Crystal; Space group; Case; Method; Remark; Result; measured
Pt2 Si1 Sn1 Zr2; #160; -; PBEsol on HSE06 bands+SOC; -; "isotropic average of the electron mobility at room temperature 74.28 cm²/(V s); mobility of electrons within the basal plane at room temperature 75.03 cm²/(V s); electron mobility μe in the c direction at room temperature 72.79 cm²/(V s); direction-averaged hole drift mobility at room temperature 125.6 cm²/(V s); mobility of holes parallel to the basal plane at room temperature 147.7 cm²/(V s); c-axis hole mobility at room temperature 81.44 cm²/(V s)"; -
zinc-blende CdS; F-43m; +4.5% shear strain between [110] and [001]; PBEsol on HSE06 bands+SOC; -; "isotropic average of the electron mobility at room temperature 410.3 cm²/(V s); direction-averaged hole drift mobility at room temperature 40.58 cm²/(V s)"; "unstrained CdS (P63mc): hole mobility = 0.005 m²/(V s), or 50 cm²/(V s) (300 K, pure); unstrained CdS (sphalerite, F-43m): electron mobility = 20 cm²/(V s)"
As1 Ga1 Si1 Te1; #156; -; PBEsol on HSE06 bands+SOC; -; "isotropic average of the electron mobility at room temperature 354.0 cm²/(V s); mobility of electrons within the basal plane at room temperature 406.9 cm²/(V s); electron mobility μe in the c direction at room temperature 248.2 cm²/(V s); direction-averaged hole drift mobility at room temperature 534.6 cm²/(V s); mobility of holes parallel to the basal plane at room temperature 277.0 cm²/(V s); c-axis hole mobility at room temperature 1050 cm²/(V s)"; -
B1 Ga1 N1 P1; #156; -; PBEsol on HSE06 bands+SOC; -; "isotropic average of the electron mobility at room temperature 1074 cm²/(V s); mobility of electrons within the basal plane at room temperature 926.4 cm²/(V s); electron mobility μe in the c direction at room temperature 1370 cm²/(V s); direction-averaged hole drift mobility at room temperature 211.3 cm²/(V s); mobility of holes parallel to the basal plane at room temperature 277.1 cm²/(V s); c-axis hole mobility at room temperature 79.84 cm²/(V s)"; -
ordered In0.5Ga0.5P; #156; at 0.5 GPa; PBEsol on HSE06 bands+SOC; -; "isotropic average of the electron mobility at room temperature 2226 cm²/(V s); mobility of electrons within the basal plane at room temperature 2460 cm²/(V s); electron mobility μe in the c direction at room temperature 1758 cm²/(V s); direction-averaged hole drift mobility at room temperature 180.4 cm²/(V s); mobility of holes parallel to the basal plane at room temperature 213.6 cm²/(V s); c-axis hole mobility at room temperature 114.0 cm²/(V s)"; In0.5Ga0.5P (alloy, F-43m): electron mobility = 3000 cm²/(V s) (2e+15 carriers per cm³, 300 K, n-type, undoped), electron mobility = 3000 cm²/(V s) (2e+15 carriers per cm³, 300 K, undoped, n-type), hole mobility = 40 cm²/(V s) (1e+18 carriers per cm³, 300 K, p-type, Zn-doped)
As1 Be2 Li2 P1; #99; -; PBEsol on HSE06 bands+SOC; doubtful; "isotropic average of the electron mobility at room temperature 241.6 cm²/(V s); mobility of electrons within the basal plane at room temperature 328.1 cm²/(V s); electron mobility μe in the c direction at room temperature 68.66 cm²/(V s); direction-averaged hole drift mobility at room temperature 116.5 cm²/(V s); mobility of holes parallel to the basal plane at room temperature 140.1 cm²/(V s); c-axis hole mobility at room temperature 69.33 cm²/(V s)"; -
SnS (stannous sulfide); #156; +1.5% biaxial strain in the (0001) plane; PBEsol on HSE06 bands+SOC; -; "isotropic average of the electron mobility at room temperature 94.16 cm²/(V s); mean μe in the strained plane at room temperature 102.8 cm²/(V s); μe,⊥(300 K) along the strain-plane normal 76.96 cm²/(V s)"; SnS (Pnma): electron mobility = 8.3 cm²/(V s) (polycrystal, n-type, grain-boundary scattering present)
Sc2Se3 (scandium sesquiselenide); #71; +1% uniaxial strain along [010]; PBEsol on HSE06 bands+SOC; -; "isotropic average of the electron mobility at room temperature 85.73 cm²/(V s); longitudinal electron mobility (parallel to stress, 300 K) 35.29 cm²/(V s); electron mobility μe at room temperature averaged over directions normal to the stress axis 111.0 cm²/(V s); direction-averaged hole drift mobility at room temperature 150.6 cm²/(V s); hole mobility along the stress direction at room temperature 129.3 cm²/(V s); average μh normal to the stress axis at room temperature 161.2 cm²/(V s)"; -
Ga1 H2 N1; #160; -; PBEsol on HSE06 bands+SOC; doubtful: the k-mesh, or the interpolation on it, may be too coarse; "isotropic average of the electron mobility at room temperature 135.0 cm²/(V s); mobility of electrons within the basal plane at room temperature 139.8 cm²/(V s)"; -
NaRhO2; R3m; -; PBEsol on HSE06 bands+SOC; -; "isotropic average of the electron mobility at room temperature 43.95 cm²/(V s); mobility of electrons within the basal plane at room temperature 48.66 cm²/(V s); electron mobility μe in the c direction at room temperature 34.53 cm²/(V s)"; -
Nowotny–Juza lithium zinc arsenide; -; -; PBEsol on HSE06 bands+SOC; -; "isotropic average of the electron mobility at room temperature 798.2 cm²/(V s); direction-averaged hole drift mobility at room temperature 203.8 cm²/(V s)"; electron mobility = 4.8 cm²/(V s), hole mobility = 30 cm²/(V s) (1e+17 carriers per cm³, 295 K, Hall mobility, Hall effect)
Li1 Sb1 Te2; #166; -; PBEsol on HSE06 bands+SOC; -; "isotropic average of the electron mobility at room temperature 178.2 cm²/(V s); mobility of electrons within the basal plane at room temperature 239.2 cm²/(V s); electron mobility μe in the c direction at room temperature 56.27 cm²/(V s); direction-averaged hole drift mobility at room temperature 28.31 cm²/(V s); mobility of holes parallel to the basal plane at room temperature 30.40 cm²/(V s); c-axis hole mobility at room temperature 24.13 cm²/(V s)"; -
BSe; R-3m; -; PBEsol on HSE06 bands+SOC; -; "isotropic average of the electron mobility at room temperature 463.3 cm²/(V s); mobility of electrons within the basal plane at room temperature 505.5 cm²/(V s); electron mobility μe in the c direction at room temperature 379.0 cm²/(V s); mobility of holes parallel to the basal plane at room temperature 191.8 cm²/(V s)"; -
Al1 As1 In1 Sb1; #25; -1.2% biaxial strain in the (100) plane; PBEsol on HSE06 bands+SOC; -; "isotropic average of the electron mobility at room temperature 2940 cm²/(V s); mean μe in the strained plane at room temperature 2998 cm²/(V s); μe,⊥(300 K) along the strain-plane normal 2822 cm²/(V s); direction-averaged hole drift mobility at room temperature 787.6 cm²/(V s); mean mobility of holes parallel to the strained plane at room temperature 596.2 cm²/(V s); hole mobility μ⊥ at room temperature (perpendicular to the strain plane) 1170 cm²/(V s)"; -
zinc-blende GaN; F-43m; -; PBEsol on HSE06 bands+SOC; -; "isotropic average of the electron mobility at room temperature 2072 cm²/(V s); longitudinal electron mobility (parallel to stress, 300 K) 2072 cm²/(V s); electron mobility μe at room temperature averaged over directions normal to the stress axis 2072 cm²/(V s); direction-averaged hole drift mobility at room temperature 92.67 cm²/(V s); hole mobility along the stress direction at room temperature 92.67 cm²/(V s); average μh normal to the stress axis at room temperature 92.67 cm²/(V s)"; electron mobility = 760 cm²/(V s) (β, 300 K), hole mobility = 40 cm²/(V s) (zincblende, 8e+16 carriers per cm³, p-type, highest measured)
BaPbSe2; R-3m; -; PBEsol on HSE06 bands+SOC; -; "isotropic average of the electron mobility at room temperature 97.67 cm²/(V s); mobility of electrons within the basal plane at room temperature 118.6 cm²/(V s); electron mobility μe in the c direction at room temperature 55.77 cm²/(V s)"; -